formula & space group & system & theory & remark & result & measured \\
\hline
antifluorite K2Te & - & - & DFT-PBEsol & - & calculated VBM–CBM gap 2.04 eV & - \\
NbP & Fm-3m, no. 225 & - & SCAN & - & cell volume per atom 16.3 Å³/atom & - \\
Co2IrNiAs2 & P-62m, no. 189 & +2% biaxial strain in the (0001) plane, other dimensions held & MACE-MPA-0 (machine-learned potential) & - & strain energy 14.57 meV/atom; average in-plane stress (tensile positive) 8.253 GPa & - \\
SrGaGeH & P3m1, no. 156 & +1% biaxial strain in the (10-10) plane & DFT (r2SCAN) & - & cell volume per atom 19.6 Å³/atom & - \\
CaAgCoAs2 & I-4m2, no. 119 & -1.5% biaxial strain in the (001) plane, other dimensions held & DFT (r2SCAN) & - & total magnetic moment per atom 0.00 μB/atom & - \\
CsTe2O6 & Fd-3m & - & DFT (r2SCAN) & - & density 5.643 g/cm3; average nearest-neighbour interatomic distance 2.112 Å; lattice constant a 10.45 Å; average Te-site bond length (6 nearest neighbors) 1.974 Å & a = 10.321 Å (233 K, diffraction) \\
Ni3Au2Ag3Sn4 & P2/m & - & r²SCAN+rVV10 & - & density of states N(E) averaged over approximately EF ± 0.4 eV 0.371 states/eV per atom & - \\
Se & Pbam, no. 55 & - & DFT-PBE & - & calculated VBM–CBM gap 0.00 eV & Se (hexagonal, P3121): band gap 1.74 eV (300 K, direct) \\
Ag9Au5 & P3m1 & - & PET-OMAD-S (machine-learned potential) & - & E_f -0.01 eV/atom & - \\
PdPt3GeSi & Pmma, no. 51 & - & MACE-MPA-0 (machine-learned potential) & - & Hill shear modulus 19.54 GPa; E_Hill 56.59 GPa; Poisson's ratio (Hill) 0.448; longitudinal sound speed in the polycrystalline material 3.803 km s⁻¹; polycrystalline transverse sound velocity 1.166 km s⁻¹; Debye temperature from elastic constants 159.4 K & - \\
W2O3Te3 & Cmm2, no. 35 & - & DFT-PBEsol & - & density 5.631 g/cm3; average nearest-neighbour interatomic distance 2.112 Å; lattice constant a 6.996 Å; length of lattice vector b 10.36 Å; c-axis lattice parameter 6.498 Å; average distance from the Te site to the atoms in its nearest-neighbour shell 2.677 Å & - \\
LiScF4 & R-3m & +1.5% shear strain between [0001] and [1-100] & DFT-PBE & doubtful & directionally averaged hole effective mass (harmonic mean) 2.451 m_e & - \\
Ba2TiSnO6 & P4/mmm, no. 123 & -1% biaxial strain in the (110) plane & DFT-PBEsol & - & CBM effective mass 0.40 m_e & - \\
YInGa2Al2As6 & Cm & - & MACE-MPA-0 (machine-learned potential) & - & cell volume per atom 26.1 Å³/atom & - \\
Ni3Cu3Sn2 & R-3m, no. 166 & - & DFT-PBE & - & cell volume per atom 13.8 Å³/atom & - \\
ordered In0.5Al0.5N & P3m1, no. 156 & -0.75% biaxial strain in the (0001) plane & DFT (LDA) & doubtful & ⟨ε∞⟩ 6.074 & - \\
TaB2 & P63/mmc, no. 194 & on the lattice of WB2 & DFT-PBE & - & average nearest-neighbour interatomic distance 1.929 Å; average Ta-site bond length (10 nearest neighbors) 2.352 Å & - \\
In2AlP2As & P3m1, no. 156 & - & DFT-PBE & - & calculated direct band gap 0.520 eV & - \\
AuCu5Sn6 & C2/m & - & BLYP & doubtful: it includes the strain energy of another functional's geometry & E_f 0.16 eV/atom & - \\
InGaAs2 & P3m1 & - & DFT-PBEsol & - & E_f -0.24 eV/atom & - \\
fcc YH3 & - & +2.4% biaxial strain in the (001) plane, other dimensions held & DFT-PBEsol & without LO-TO splitting & highest optical phonon frequency at Γ 1028 cm⁻¹ & - \\
NbZrN2 & P4/mmm, no. 123 & - & DFT-PBEsol & doubtful: the k-mesh, or the interpolation on it, may be too coarse & density of states N(E) averaged over approximately EF ± 0.2 eV 0.446 states/eV per atom; average vF 8.221 10⁵ m/s & - \\
ordered Ge0.125Si0.875 & Amm2, no. 38 & - & DFT (LDA) & - & calculated VBM–CBM gap 0.36 eV & - \\
TaVWN3 & Amm2, no. 38 & at 6 GPa & DFT (r2SCAN) & - & longest Ta–X distance (X = first-shell neighbor) 2.183 Å; volume change -1.586 % & - \\
rhombohedral Ni3Se2 & R32, no. 155 & - & DFT-PBE & - & cell volume per atom 15.3 Å³/atom & volume 15.21 Å³/atom (diffraction) \\
Mg2TiSiO6 & R3, no. 146 & +3% uniaxial strain along [0001], other dimensions held & DFT-PBE & - & average nearest-neighbour interatomic distance 1.883 Å; minimum first-shell coordination distance d_min of Ti 1.906 Å; longest Ti–X distance (X = first-shell neighbor) 2.065 Å & - \\
wurtzite CuI & P63mc, no. 186 & +3% uniaxial strain along [0001] & MS2 & - & strain energy 4.742 meV/atom; uniaxial stress (tension positive) 1.899 GPa & - \\
zinc-blende GaSb & - & - & LAK & - & Hill shear modulus 38.10 GPa; E_Hill 92.25 GPa; C11 88.69 GPa; C12 35.34 GPa; C44 48.39 GPa & shear modulus 34.2 GPa (isotropic average of measured elastic constants), Young's modulus 85 GPa (polycrystal, 298 K), C11 89.7 GPa (302 K, ultrasonic pulse-echo), C12 40.4 GPa (single crystal, 298 K, adiabatic), C44 42.8 GPa (single crystal, 302 K) \\
ordered LiTa0.5Nb0.5O3 & R3, no. 146 & +0.8% biaxial strain in the (0001) plane & DFT (r2SCAN) & - & cell volume per atom 10.7 Å³/atom & - \\
NbSSe & - & freestanding sheet & DFT (LDA) & - & density of states N(E) averaged over approximately EF ± 0.2 eV 0.886 states/eV per atom; mean in-plane stiffness (2D Young's modulus) 92.45 N/m & - \\
LaCuO3 & R-3c, no. 167 & - & DFT (r2SCAN) & - & E_f -2.30 eV/atom & - \\
Gd6PtAg12Al4 & Im-3m, no. 229 & - & PBE+U & - & cell volume per atom 21.3 Å³/atom & - \\